Relaxed structures from a DFT study of Re on Sb's site in Sb2Se3 (Pnma)

They can include metastable forms and reference structures, such as a clean host or a free molecule. Learned potentials proposed many of the starting structures, and made any amorphous part.

A periodic cell (ReSb23Se36, charge +4), relaxed in r2SCAN+rVV10 with forces of up to 0.13 eV/Å left:
60
Lattice="0 0 -11.609 0 -11.9659 0 -12.0115 0 0" pbc="T T T"
Sb -4.257 -4.979 -11.251
Sb -4.067 -8.881 -11.111
Sb -4.067 -1.08 -11.075
Se -10.436 -8.998 -10.989
Se -10.488 -5.03 -11.025
Se -10.465 -1.034 -10.982
Se -6.714 -9.244 -10.498
Se -6.709 -0.712 -10.469
Se -6.691 -5.024 -10.18
Sb -11.663 -10.976 -9.682
Sb -11.663 -3.007 -9.66
Sb -11.637 -7.008 -9.645
Se -3.482 -10.973 -9.28
Se -3.576 -7.049 -9.298
Se -3.614 -2.95 -9.267
Se -9.544 -10.972 -8.014
Se -9.519 -6.973 -8.007
Se -9.54 -3.004 -8.019
Sb -5.75 -10.963 -7.857
Sb -5.818 -6.972 -7.721
Sb -5.865 -3.009 -7.714
Se -0.7 -8.947 -7.264
Se -0.702 -0.997 -7.273
Se -0.695 -4.976 -7.24
Se -4.546 -4.98 -6.552
Se -4.564 -8.989 -6.394
Se -4.612 -0.981 -6.402
Sb -10.338 -8.988 -6.246
Sb -10.324 -4.985 -6.225
Sb -10.34 -1.003 -6.246
Sb -1.758 -6.958 -5.35
Sb -1.761 -2.966 -5.365
Sb -1.753 -10.943 -5.318
Se -7.65 -10.979 -5.192
Se -7.534 -6.998 -5.073
Se -7.562 -3.007 -5.109
Se -11.398 -10.965 -4.261
Se -11.439 -6.937 -4.211
Se -11.432 -3.009 -4.241
Sb -6.242 -9.031 -4.072
Sb -6.288 -0.974 -4.066
Sb -6.268 -4.984 -3.686
Se -2.646 -4.961 -3.562
Se -2.539 -8.956 -3.528
Se -2.551 -0.973 -3.533
Se -8.494 -4.978 -2.217
Se -8.245 -9.301 -2.018
Sb -0.386 -8.948 -1.964
Sb -0.513 -4.967 -2.014
Sb -0.397 -0.972 -1.962
Se -8.253 -0.714 -1.98
Se -5.12 -10.998 -1.803
Se -5.255 -6.955 -1.493
Se -5.282 -3.022 -1.478
Re -7.094 -10.965 -0.697
Se -1.538 -10.926 -0.558
Sb -7.655 -6.977 -0.452
Se -1.593 -6.994 -0.546
Se -1.625 -2.883 -0.544
Sb -7.669 -2.99 -0.423

A periodic cell (ReSb23Se36, charge +2, atomic moments summing to 1.7 μB), relaxed in r2SCAN+rVV10 with forces of up to 0.12 eV/Å left:
60
Lattice="0 0 -11.609 0 -11.9659 0 -12.0115 0 0" pbc="T T T"
Sb -4.313 -4.948 -11.208
Sb -4.094 -1.009 -11.154
Sb -4.215 -8.902 -11.088
Se -10.435 -9.055 -10.988
Se -10.484 -5.061 -11.002
Se -10.468 -1.08 -10.957
Se -6.663 -0.723 -10.459
Se -6.808 -9.197 -10.427
Se -6.692 -4.947 -10.119
Sb -11.645 -7.057 -9.661
Sb -11.661 -11.024 -9.646
Sb -11.68 -3.053 -9.638
Se -3.485 -10.955 -9.319
Se -3.581 -7.026 -9.34
Se -3.579 -2.9 -9.306
Se -9.521 -11.01 -8.029
Se -9.513 -7.018 -8.035
Se -9.533 -3.041 -8.035
Sb -5.712 -10.925 -7.792
Sb -5.797 -2.984 -7.77
Sb -5.795 -6.956 -7.703
Se -0.671 -8.992 -7.274
Se -0.668 -5.02 -7.257
Se -0.676 -1.032 -7.289
Se -4.529 -4.949 -6.533
Se -4.506 -8.938 -6.443
Se -4.574 -0.957 -6.371
Sb -10.305 -9.021 -6.246
Sb -10.294 -5.034 -6.24
Sb -10.314 -1.043 -6.247
Sb -1.738 -10.978 -5.337
Sb -1.747 -6.998 -5.349
Sb -1.747 -3.006 -5.343
Se -7.577 -10.92 -5.199
Se -7.532 -6.975 -5.121
Se -7.576 -2.944 -5.12
Se -11.379 -10.999 -4.288
Se -11.402 -6.995 -4.266
Se -11.395 -3.036 -4.278
Sb -6.32 -0.931 -4
Sb -6.262 -8.956 -3.919
Sb -6.357 -4.944 -3.705
Se -2.505 -8.997 -3.534
Se -2.576 -4.999 -3.548
Se -2.507 -1.006 -3.531
Se -8.552 -4.943 -2.248
Se -8.298 -9.186 -2.093
Sb -0.341 -8.973 -1.975
Sb -0.427 -4.998 -1.982
Sb -0.347 -1.002 -1.956
Se -8.364 -0.664 -1.986
Se -5.162 -10.984 -1.694
Se -5.337 -6.92 -1.476
Se -5.335 -2.988 -1.497
Se -1.507 -10.958 -0.591
Re -7.21 -10.931 -0.634
Se -1.571 -7.012 -0.59
Se -1.576 -2.956 -0.587
Sb -7.76 -6.955 -0.472
Sb -7.714 -2.903 -0.41

A periodic cell (ReSb23Se36, atomic moments summing to 1.7 μB), relaxed in r2SCAN+rVV10 with forces of up to 0.14 eV/Å left:
60
Lattice="0 0 -11.609 0 -11.9659 0 -12.0115 0 0" pbc="T T T"
Sb -4.082 -0.928 -11.314
Sb -4.224 -8.962 -11.225
Sb -4.304 -4.931 -11.174
Se -10.445 -9.065 -10.977
Se -10.493 -5.047 -10.97
Se -10.499 -1.07 -10.961
Se -6.748 -9.146 -10.375
Se -6.675 -0.717 -10.441
Se -6.677 -4.978 -10.111
Sb -11.673 -11.025 -9.603
Sb -11.652 -7.056 -9.635
Sb -11.709 -3.045 -9.615
Se -3.472 -10.946 -9.408
Se -3.557 -7.016 -9.389
Se -3.589 -2.904 -9.38
Se -9.535 -3.024 -8.057
Se -9.511 -11.009 -8.042
Se -9.499 -7.015 -8.05
Sb -5.653 -10.938 -7.807
Sb -5.691 -6.969 -7.767
Sb -5.733 -2.957 -7.777
Se -0.639 -8.997 -7.282
Se -0.65 -5.014 -7.289
Se -0.656 -1.02 -7.289
Se -4.463 -8.954 -6.465
Se -4.539 -4.944 -6.486
Se -4.505 -0.96 -6.44
Sb -10.27 -9.007 -6.231
Sb -10.276 -5.027 -6.248
Sb -10.28 -1.038 -6.244
Sb -1.747 -6.989 -5.351
Sb -1.731 -10.963 -5.343
Sb -1.747 -2.999 -5.338
Se -7.538 -10.955 -5.181
Se -7.578 -7.025 -5.102
Se -7.595 -2.927 -5.11
Se -11.362 -10.991 -4.299
Se -11.371 -6.997 -4.326
Se -11.373 -3.024 -4.312
Sb -6.343 -8.981 -3.787
Sb -6.356 -0.957 -3.832
Sb -6.435 -4.975 -3.739
Se -2.474 -8.976 -3.537
Se -2.515 -5.003 -3.542
Se -2.486 -1 -3.539
Se -8.587 -4.942 -2.228
Se -8.406 -9.203 -2.069
Sb -0.293 -8.951 -1.974
Sb -0.345 -4.987 -1.954
Sb -0.319 -0.996 -1.95
Se -8.423 -0.727 -2.021
Se -5.307 -10.98 -1.505
Se -5.388 -6.933 -1.514
Se -5.362 -2.989 -1.513
Se -1.496 -10.938 -0.632
Se -1.534 -6.982 -0.614
Se -1.563 -2.971 -0.628
Re -7.456 -10.951 -0.452
Sb -7.778 -7.006 -0.455
Sb -7.728 -2.89 -0.4

A periodic cell (ReSb23Se36, charge -2), relaxed in r2SCAN+rVV10 with forces of up to 0.11 eV/Å left:
60
Lattice="0 0 -11.609 0 -11.9659 0 -12.0115 0 0" pbc="T T T"
Sb -4.046 -8.965 -11.315
Sb -4.065 -0.909 -11.292
Sb -4.299 -4.907 -11.136
Se -10.491 -9.067 -10.976
Se -10.511 -5.053 -10.952
Se -10.518 -1.075 -10.95
Se -6.722 -9.137 -10.454
Se -6.72 -0.684 -10.414
Se -6.657 -4.951 -10.069
Sb -11.724 -11.03 -9.597
Sb -11.719 -7.071 -9.631
Sb -11.751 -3.049 -9.631
Se -3.421 -10.893 -9.423
Se -3.535 -7.018 -9.394
Se -3.57 -2.865 -9.366
Se -9.534 -11.006 -8.064
Se -9.534 -7.035 -8.074
Se -9.552 -3.032 -8.069
Sb -5.613 -10.903 -7.835
Sb -5.643 -6.995 -7.766
Sb -5.7 -2.925 -7.706
Se -0.653 -9.014 -7.277
Se -0.67 -5.038 -7.305
Se -0.664 -1.02 -7.293
Se -4.537 -4.94 -6.462
Se -4.468 -0.931 -6.463
Se -4.448 -8.937 -6.442
Sb -10.264 -9.009 -6.253
Sb -10.279 -1.056 -6.254
Sb -10.3 -5.028 -6.248
Sb -1.735 -10.98 -5.319
Sb -1.762 -6.996 -5.323
Sb -1.774 -3.011 -5.344
Se -7.556 -10.951 -5.159
Se -7.611 -7.035 -5.089
Se -7.592 -2.881 -5.109
Se -11.359 -3.031 -4.36
Se -11.357 -11 -4.284
Se -11.363 -6.997 -4.326
Sb -6.403 -8.98 -3.766
Sb -6.364 -0.945 -3.79
Sb -6.456 -4.963 -3.749
Se -2.468 -8.986 -3.518
Se -2.479 -4.991 -3.526
Se -2.463 -1.035 -3.528
Se -8.594 -4.884 -2.241
Se -8.413 -9.177 -1.99
Sb -0.252 -8.941 -1.961
Se -8.398 -0.693 -1.976
Sb -0.263 -4.974 -1.941
Sb -0.269 -1.022 -1.942
Se -5.36 -6.893 -1.525
Se -5.368 -2.97 -1.473
Se -5.308 -10.933 -1.411
Se -1.482 -10.949 -0.659
Se -1.524 -6.959 -0.651
Se -1.559 -2.973 -0.621
Re -7.455 -10.917 -0.367
Sb -7.719 -6.984 -0.408
Sb -7.752 -2.854 -0.389

A periodic cell (ReSb23Se36, charge -1, atomic moments summing to 1 μB), relaxed in r2SCAN+rVV10 with forces of up to 0.31 eV/Å left:
60
Lattice="0 0 -11.609 0 -11.9659 0 -12.0115 0 0" pbc="T T T"
Sb -4.063 -8.979 -11.3
Sb -4.077 -0.9 -11.302
Sb -4.294 -4.922 -11.151
Se -10.477 -9.072 -10.981
Se -10.51 -5.052 -10.961
Se -10.516 -1.071 -10.957
Se -6.696 -9.139 -10.409
Se -6.695 -0.691 -10.393
Se -6.661 -4.957 -10.086
Sb -11.707 -11.031 -9.596
Sb -11.69 -7.064 -9.625
Sb -11.728 -3.049 -9.612
Se -3.447 -10.91 -9.417
Se -3.54 -6.994 -9.388
Se -3.573 -2.897 -9.377
Se -9.525 -11.009 -8.057
Se -9.509 -7.036 -8.073
Se -9.528 -3.036 -8.071
Sb -5.64 -10.902 -7.822
Sb -5.664 -6.943 -7.797
Sb -5.708 -2.922 -7.758
Se -0.645 -9.012 -7.281
Se -0.649 -5.037 -7.305
Se -0.651 -1.023 -7.294
Se -4.464 -8.921 -6.452
Se -4.55 -4.922 -6.461
Se -4.47 -0.921 -6.481
Sb -10.277 -5.042 -6.256
Sb -10.269 -1.064 -6.252
Sb -10.265 -9.022 -6.246
Sb -1.732 -10.979 -5.324
Sb -1.75 -6.997 -5.33
Sb -1.749 -3.011 -5.344
Se -7.536 -10.95 -5.168
Se -7.59 -6.999 -5.082
Se -7.579 -2.89 -5.099
Se -11.355 -3.034 -4.36
Se -11.353 -11.003 -4.301
Se -11.36 -7.001 -4.333
Sb -6.389 -8.97 -3.76
Sb -6.367 -0.945 -3.765
Sb -6.445 -4.96 -3.709
Se -2.471 -8.984 -3.528
Se -2.484 -4.997 -3.535
Se -2.474 -1.03 -3.536
Se -8.589 -4.906 -2.203
Se -8.429 -9.176 -2.018
Sb -0.268 -8.944 -1.958
Se -8.416 -0.697 -1.993
Sb -0.294 -4.978 -1.931
Sb -0.291 -1.019 -1.941
Se -5.376 -6.916 -1.524
Se -5.37 -2.949 -1.488
Se -5.342 -10.925 -1.401
Se -1.493 -10.952 -0.654
Se -1.531 -6.96 -0.639
Se -1.559 -2.979 -0.622
Sb -7.733 -7.011 -0.406
Sb -7.742 -2.843 -0.392
Re -7.515 -10.904 -0.347

A periodic cell (ReSb23Se36, charge +1, atomic moments summing to 2.5 μB), relaxed in r2SCAN+rVV10:
60
Lattice="0 0 -11.609 0 -11.9659 0 -12.0115 0 0" pbc="T T T"
Sb -4.161 -8.905 -11.211
Sb -4.306 -4.93 -11.196
Sb -4.173 -0.95 -11.185
Se -10.435 -9.072 -10.973
Se -10.492 -5.063 -10.985
Se -10.473 -1.081 -10.959
Se -6.705 -9.146 -10.411
Se -6.723 -0.732 -10.408
Se -6.677 -4.96 -10.109
Sb -11.669 -11.035 -9.635
Sb -11.653 -7.065 -9.645
Sb -11.692 -3.06 -9.634
Se -3.479 -10.927 -9.365
Se -3.551 -7.007 -9.368
Se -3.583 -2.889 -9.348
Se -9.519 -11.016 -8.03
Se -9.512 -7.025 -8.039
Se -9.535 -3.043 -8.043
Sb -5.668 -10.916 -7.785
Sb -5.724 -6.951 -7.773
Sb -5.757 -2.943 -7.754
Se -0.658 -9.001 -7.272
Se -0.665 -5.026 -7.276
Se -0.666 -1.033 -7.279
Se -4.538 -4.936 -6.512
Se -4.489 -8.928 -6.427
Se -4.516 -0.937 -6.425
Sb -10.288 -9.03 -6.242
Sb -10.292 -5.038 -6.246
Sb -10.294 -1.054 -6.242
Sb -1.742 -10.985 -5.345
Sb -1.75 -7.001 -5.347
Sb -1.751 -3.005 -5.348
Se -7.544 -10.956 -5.185
Se -7.562 -7.003 -5.115
Se -7.579 -2.935 -5.123
Se -11.379 -11.002 -4.292
Se -11.396 -7 -4.282
Se -11.39 -3.036 -4.296
Sb -6.317 -8.983 -3.864
Sb -6.319 -0.963 -3.875
Sb -6.408 -4.966 -3.739
Se -2.492 -8.998 -3.532
Se -2.56 -5.001 -3.545
Se -2.493 -1.01 -3.534
Se -8.576 -4.949 -2.243
Se -8.378 -9.184 -2.076
Sb -0.319 -8.969 -1.988
Sb -0.401 -4.985 -1.983
Sb -0.327 -1.003 -1.964
Se -8.377 -0.716 -2.042
Se -5.229 -10.939 -1.586
Se -5.35 -6.914 -1.495
Se -5.357 -2.983 -1.495
Se -1.489 -10.959 -0.61
Se -1.545 -6.998 -0.609
Se -1.564 -2.96 -0.605
Re -7.353 -10.92 -0.533
Sb -7.745 -6.983 -0.438
Sb -7.746 -2.911 -0.438

A periodic cell (ReSb23Se36, charge +3, atomic moments summing to 0.9 μB), relaxed in r2SCAN+rVV10 with forces of up to 0.14 eV/Å left:
60
Lattice="0 0 -11.609 0 -11.9659 0 -12.0115 0 0" pbc="T T T"
Sb -4.293 -4.978 -11.224
Sb -4.075 -8.884 -11.102
Sb -4.079 -1.083 -11.076
Se -10.43 -9 -10.98
Se -10.492 -5.015 -11.015
Se -10.461 -1.037 -10.974
Se -6.697 -9.252 -10.475
Se -6.696 -0.717 -10.447
Se -6.669 -5.013 -10.097
Sb -11.665 -10.982 -9.68
Sb -11.648 -7.008 -9.665
Sb -11.686 -3.008 -9.669
Se -3.456 -10.975 -9.286
Se -3.542 -7.061 -9.29
Se -3.582 -2.933 -9.266
Se -9.543 -10.973 -8.02
Se -9.527 -6.973 -8.019
Se -9.551 -3.005 -8.029
Sb -5.719 -10.964 -7.86
Sb -5.791 -6.964 -7.752
Sb -5.842 -3.019 -7.746
Se -0.695 -8.946 -7.266
Se -0.702 -0.994 -7.27
Se -0.69 -4.981 -7.242
Se -4.54 -4.978 -6.548
Se -4.541 -8.976 -6.394
Se -4.58 -0.991 -6.408
Sb -10.331 -8.988 -6.252
Sb -10.314 -4.984 -6.237
Sb -10.336 -1.005 -6.249
Sb -1.757 -6.961 -5.351
Sb -1.759 -2.97 -5.364
Sb -1.753 -10.946 -5.332
Se -7.623 -10.991 -5.223
Se -7.543 -7.01 -5.094
Se -7.564 -3.005 -5.128
Se -11.399 -10.963 -4.275
Se -11.427 -3.007 -4.252
Se -11.435 -6.936 -4.221
Sb -6.25 -9.032 -4.083
Sb -6.277 -0.982 -4.087
Sb -6.33 -4.988 -3.67
Se -2.628 -4.962 -3.555
Se -2.519 -8.957 -3.526
Se -2.531 -0.974 -3.532
Se -8.529 -4.976 -2.222
Se -8.23 -9.3 -2.006
Sb -0.357 -8.943 -1.977
Sb -0.487 -4.964 -2.02
Sb -0.372 -0.972 -1.966
Se -8.254 -0.703 -1.978
Se -5.08 -10.99 -1.847
Se -5.286 -6.95 -1.463
Se -5.313 -3.034 -1.457
Re -7.025 -10.978 -0.703
Se -1.517 -10.924 -0.577
Se -1.581 -6.99 -0.569
Se -1.609 -2.887 -0.561
Sb -7.697 -7.017 -0.428
Sb -7.716 -2.964 -0.416

A periodic cell (ReSb23Se36, charge +2), relaxed in r2SCAN+rVV10 with forces of up to 0.14 eV/Å left:
60
Lattice="0 0 -11.609 0 -11.9659 0 -12.0115 0 0" pbc="T T T"
Sb -4.319 -8.159 -11.213
Sb -4.389 -4.12 -11.166
Sb -4.354 -0.118 -11.206
Se -10.11 -9.959 -11.147
Se -10.493 -1.949 -11.061
Se -10.431 -5.84 -11.048
Se -6.885 -11.858 -10.274
Se -6.914 -8.321 -10.298
Se -6.814 -4.182 -10.044
Sb -11.378 -11.866 -9.636
Sb -11.282 -7.918 -9.631
Sb -11.549 -3.902 -9.532
Se -3.573 -10.126 -9.372
Se -3.606 -6.238 -9.392
Se -3.717 -2.074 -9.356
Se -9.265 -7.802 -7.951
Se -9.342 -11.869 -7.949
Se -9.417 -3.809 -7.948
Sb -5.73 -10.088 -7.755
Sb -5.765 -6.146 -7.8
Sb -5.863 -2.1 -7.719
Se -0.652 -5.883 -7.468
Se -0.696 -1.812 -7.468
Se -0.646 -9.813 -7.438
Se -4.678 -4.108 -6.456
Se -4.597 -8.107 -6.384
Se -4.644 -0.12 -6.376
Sb -10.326 -9.842 -6.211
Sb -10.328 -5.87 -6.2
Sb -10.363 -1.859 -6.228
Sb -1.646 -11.794 -5.499
Sb -1.621 -7.859 -5.506
Sb -1.641 -3.852 -5.531
Se -7.554 -10.137 -5.003
Se -7.565 -6.194 -4.984
Se -7.603 -2.139 -4.983
Se -11.313 -11.77 -4.263
Se -11.265 -7.815 -4.29
Se -11.326 -3.874 -4.293
Se -2.591 -5.837 -3.761
Se -2.554 -1.829 -3.76
Se -2.598 -9.796 -3.709
Sb -6.391 -4.187 -3.659
Sb -6.345 -8.191 -3.597
Sb -6.394 -0.168 -3.613
Sb -0.477 -9.778 -2.142
Sb -0.538 -5.785 -2.114
Se -8.565 -4.126 -2.081
Sb -0.457 -1.8 -2.135
Se -8.474 -11.915 -1.875
Se -8.451 -8.324 -1.919
Se -5.216 -6.098 -1.531
Se -5.239 -2.156 -1.51
Se -5.494 -10.111 -1.431
Se -1.489 -11.765 -0.67
Se -1.548 -3.777 -0.665
Se -1.561 -7.821 -0.59
Sb -7.636 -6.092 -0.386
Sb -7.655 -2.092 -0.34
Re -7.681 -10.052 -0.247

A periodic cell (ReSb23Se36, charge -2), relaxed in r2SCAN+rVV10 with forces of up to 0.23 eV/Å left:
60
Lattice="0 0 -11.609 0 -11.9659 0 -12.0115 0 0" pbc="T T T"
Sb -4.371 -9.546 -11.389
Se -10.096 -0.304 -11.254
Sb -4.483 -5.447 -11.154
Sb -4.158 -1.411 -11.199
Se -10.529 -8.57 -10.938
Se -10.373 -4.696 -10.912
Se -6.888 -9.83 -10.406
Se -6.53 -1.184 -9.999
Se -6.76 -5.435 -9.937
Sb -11.373 -2.531 -9.744
Sb -11.581 -10.625 -9.634
Sb -11.728 -6.567 -9.625
Se -3.361 -11.313 -9.461
Se -3.647 -7.51 -9.516
Se -3.518 -3.425 -9.409
Se -9.477 -10.58 -7.989
Se -9.54 -6.632 -8.01
Se -9.351 -2.566 -7.984
Sb -5.708 -3.43 -7.873
Sb -5.526 -11.275 -7.803
Sb -5.713 -7.381 -7.82
Se -0.653 -4.532 -7.357
Se -0.645 -0.616 -7.26
Se -0.707 -8.597 -7.246
Se -4.583 -5.417 -6.49
Se -4.448 -1.392 -6.53
Se -4.341 -9.273 -6.405
Sb -10.294 -4.543 -6.259
Sb -10.291 -8.533 -6.192
Sb -10.258 -0.56 -6.201
Sb -1.69 -10.504 -5.386
Sb -1.715 -6.535 -5.395
Se -7.381 -11.39 -5.291
Sb -1.713 -2.534 -5.341
Se -7.533 -7.562 -5.072
Se -7.566 -3.441 -5.105
Se -11.359 -6.569 -4.282
Se -11.326 -2.635 -4.283
Se -11.311 -10.574 -4.23
Sb -6.26 -1.444 -3.885
Sb -6.355 -9.51 -3.647
Sb -6.59 -5.471 -3.59
Se -2.48 -8.564 -3.549
Se -2.512 -4.582 -3.514
Se -2.495 -0.647 -3.53
Se -8.558 -1.078 -2.483
Se -8.728 -5.585 -2.169
Sb -0.246 -0.558 -2.093
Sb -0.316 -8.539 -2.005
Sb -0.317 -4.588 -2.008
Se -8.477 -9.819 -1.922
Se -5.497 -11.551 -1.471
Se -5.444 -7.434 -1.512
Se -5.533 -3.304 -1.487
Se -1.425 -10.586 -0.653
Se -1.5 -6.551 -0.595
Sb -7.86 -2.582 -0.477
Se -1.308 -2.542 -0.544
Sb -7.854 -7.567 -0.423
Re -7.708 -11.77 -0.321

A periodic cell (ReSb23Se36, charge +4), relaxed in HSE06:
60
Lattice="0 0 -11.609 0 -11.9659 0 -12.0115 0 0" pbc="T T T"
Sb -4.268 -4.974 -11.305
Sb -4.085 -8.881 -11.122
Sb -4.09 -1.075 -11.089
Se -10.449 -8.991 -10.964
Se -10.484 -5.032 -11.007
Se -10.47 -1.046 -10.959
Se -6.696 -9.251 -10.514
Se -6.698 -0.699 -10.488
Se -6.658 -5.029 -10.204
Sb -11.627 -10.983 -9.667
Sb -11.605 -7.003 -9.625
Sb -11.623 -3.021 -9.636
Se -3.512 -10.973 -9.305
Se -3.609 -7.05 -9.325
Se -3.651 -2.945 -9.303
Se -9.559 -10.972 -7.983
Se -9.527 -6.973 -7.979
Se -9.544 -3.007 -7.986
Sb -5.718 -10.961 -7.843
Sb -5.788 -6.969 -7.735
Sb -5.832 -3.014 -7.719
Se -0.689 -8.942 -7.252
Se -0.69 -1.002 -7.26
Se -0.679 -4.977 -7.226
Se -4.545 -4.981 -6.559
Se -4.587 -8.983 -6.386
Se -4.641 -0.986 -6.388
Sb -10.352 -8.989 -6.244
Sb -10.335 -4.988 -6.22
Sb -10.355 -1.006 -6.239
Sb -1.738 -6.958 -5.355
Sb -1.739 -2.964 -5.367
Sb -1.736 -10.939 -5.326
Se -7.665 -10.98 -5.182
Se -7.529 -6.995 -5.064
Se -7.554 -3.011 -5.097
Se -11.41 -10.965 -4.277
Se -11.444 -3.011 -4.251
Se -11.453 -6.937 -4.222
Sb -6.277 -9.035 -4.077
Sb -6.322 -0.972 -4.066
Sb -6.3 -4.988 -3.687
Se -2.534 -8.962 -3.555
Se -2.644 -4.961 -3.585
Se -2.544 -0.965 -3.562
Se -8.472 -4.976 -2.188
Se -8.21 -9.303 -1.979
Sb -0.427 -8.944 -1.976
Sb -0.558 -4.965 -2.032
Sb -0.44 -0.97 -1.972
Se -8.213 -0.71 -1.947
Se -5.116 -10.991 -1.812
Se -5.259 -6.958 -1.491
Se -5.295 -3.017 -1.472
Re -7.055 -10.962 -0.702
Se -1.532 -10.928 -0.571
Se -1.592 -6.994 -0.555
Se -1.616 -2.889 -0.551
Sb -7.628 -6.962 -0.442
Sb -7.656 -2.998 -0.411

A periodic cell (ReSb23Se36, charge +3, net moment 1 μB), relaxed in HSE06 with forces of up to 0.11 eV/Å left:
60
Lattice="0 0 -11.609 0 -11.9659 0 -12.0115 0 0" pbc="T T T"
Sb -4.317 -4.975 -11.281
Sb -4.097 -8.887 -11.11
Sb -4.1 -1.071 -11.08
Se -10.441 -8.986 -10.96
Se -10.487 -5.018 -10.996
Se -10.467 -1.049 -10.954
Se -6.679 -9.262 -10.486
Se -6.68 -0.707 -10.465
Se -6.641 -5.013 -10.118
Sb -11.626 -10.984 -9.666
Sb -11.617 -7.001 -9.641
Sb -11.647 -3.021 -9.647
Se -3.482 -10.969 -9.305
Se -3.572 -7.065 -9.32
Se -3.608 -2.926 -9.299
Se -9.557 -10.973 -7.991
Se -9.534 -6.973 -7.995
Se -9.556 -3.007 -8.001
Sb -5.684 -10.959 -7.837
Sb -5.761 -6.953 -7.776
Sb -5.804 -3.028 -7.762
Se -0.684 -8.944 -7.256
Se -0.686 -0.998 -7.262
Se -0.674 -4.977 -7.232
Se -4.543 -4.979 -6.561
Se -4.572 -8.965 -6.383
Se -4.613 -0.998 -6.393
Sb -10.344 -8.99 -6.249
Sb -10.325 -4.988 -6.235
Sb -10.348 -1.01 -6.241
Sb -1.736 -6.958 -5.355
Sb -1.737 -2.965 -5.366
Sb -1.732 -10.943 -5.338
Se -7.633 -10.994 -5.214
Se -7.543 -7.002 -5.084
Se -7.562 -3.015 -5.115
Se -11.404 -10.962 -4.29
Se -11.432 -3.007 -4.268
Se -11.443 -6.939 -4.239
Sb -6.289 -9.032 -4.085
Sb -6.311 -0.989 -4.088
Sb -6.36 -4.994 -3.667
Se -2.513 -8.962 -3.555
Se -2.624 -4.96 -3.579
Se -2.518 -0.969 -3.561
Se -8.511 -4.979 -2.189
Se -8.195 -9.301 -1.972
Sb -0.398 -8.939 -1.988
Sb -0.526 -4.962 -2.029
Sb -0.412 -0.968 -1.972
Se -5.074 -10.985 -1.863
Se -8.209 -0.702 -1.949
Se -5.311 -6.956 -1.449
Se -5.333 -3.024 -1.442
Re -6.981 -10.978 -0.709
Se -1.512 -10.925 -0.589
Se -1.572 -6.988 -0.578
Se -1.593 -2.896 -0.571
Sb -7.696 -7.021 -0.411
Sb -7.714 -2.969 -0.406

A periodic cell (ReSb23Se36, charge +2, net moment 2 μB), relaxed in HSE06:
60
Lattice="0 0 -11.609 0 -11.9659 0 -12.0115 0 0" pbc="T T T"
Sb -4.334 -4.941 -11.257
Sb -4.11 -1.011 -11.152
Sb -4.239 -8.902 -11.095
Se -10.445 -9.047 -10.969
Se -10.485 -5.059 -10.983
Se -10.475 -1.085 -10.94
Se -6.638 -0.729 -10.462
Se -6.791 -9.208 -10.428
Se -6.663 -4.942 -10.131
Sb -11.625 -11.028 -9.632
Sb -11.611 -7.051 -9.639
Sb -11.643 -3.062 -9.619
Se -3.61 -7.021 -9.376
Se -3.511 -10.956 -9.343
Se -3.595 -2.896 -9.331
Se -9.536 -11.01 -7.998
Se -9.524 -7.018 -8.005
Se -9.541 -3.044 -8.006
Sb -5.676 -10.917 -7.782
Sb -5.754 -2.989 -7.784
Sb -5.759 -6.948 -7.728
Se -0.659 -8.992 -7.262
Se -0.662 -1.034 -7.275
Se -0.656 -5.02 -7.25
Se -4.513 -8.927 -6.454
Se -4.528 -4.954 -6.548
Se -4.603 -0.957 -6.36
Sb -10.32 -9.022 -6.239
Sb -10.312 -5.037 -6.235
Sb -10.327 -1.048 -6.238
Sb -1.725 -6.997 -5.357
Sb -1.721 -10.977 -5.344
Sb -1.729 -3.003 -5.349
Se -7.581 -10.913 -5.191
Se -7.53 -6.968 -5.122
Se -7.575 -2.947 -5.103
Se -11.389 -11.001 -4.302
Se -11.41 -6.996 -4.281
Se -11.406 -3.038 -4.291
Sb -6.361 -0.927 -3.994
Sb -6.308 -8.95 -3.912
Sb -6.392 -4.952 -3.702
Se -2.494 -8.997 -3.565
Se -2.565 -4.999 -3.575
Se -2.494 -1.006 -3.56
Se -8.537 -4.953 -2.216
Se -8.269 -9.179 -2.068
Sb -0.378 -8.971 -1.99
Sb -0.464 -4.996 -1.996
Sb -0.385 -1.001 -1.969
Se -8.326 -0.664 -1.958
Se -5.163 -10.99 -1.701
Se -5.36 -6.92 -1.459
Se -5.36 -2.978 -1.483
Se -1.497 -10.96 -0.606
Re -7.178 -10.935 -0.625
Se -1.563 -7.013 -0.603
Se -1.56 -2.964 -0.6
Sb -7.758 -6.96 -0.462
Sb -7.71 -2.91 -0.394
